Ba3ZnO4 in R-3c by SG4 => hole eff. mass (directional harmonic avg.) 0.993 mₑ
Nb2Ni2In in P4/mbm by MACE-MPA-0 (machine-learned potential) => bulk modulus 168 GPa
TiMoN2 in P-3m1 by r²SCAN => formation energy from the elements -1.1 eV/atom
tetragonal SnCo6Cr in P4/mmm, No. 123 by rVV10 (remark: doubtful) => magnetization M 0.5 μB/atom
hexagonal MnSe in P6_3/mmc, No. 194, with the lattice vectors of MnTe by LDA => maximum site-projected spin moment 4.040 Bohr magnetons
tetragonal VTaCu6Te8 in P-4m2, No. 115, under biaxial strain of +2% in the (110) plane by MACE-MPA-0 (machine-learned potential) => strain energy 3.950 meV atom⁻¹, mean in-plane stress (negative in compression) 1.150 GPa
B2 NiMn in Pm-3m, +1% uniaxial strain along [001] by PET-OMat-S (machine-learned potential) => volume per atom 12 Å^3/atom [experiment: unstrained NiMn (Pm-3m): volume 13.23 Å³/atom (diffraction)]
orthorhombic SnFeAg2S4 in Fmm2, No. 42, under biaxial strain of +1% in the (001) plane by PBEsol => magnetization M 0.0 μB/atom